Computed values

According to HSE06 hybrid DFT, KLiTe (P4/nmm) has a computed min. direct gap of 3.28 eV.
According to HSE06 hybrid DFT, In3AlP4 (indium aluminum phosphide) (P-43m, cubic) has a computed min. direct gap of 2.02 eV, a crystal density of 4.24 g/cm^3 and an energy relative to competing phases of 11 meV atom⁻¹. When In3AlP4 (alloy, P63mc) is measured, the band gap is 2.05 eV (nanostructure, 300 K, cathodoluminescence).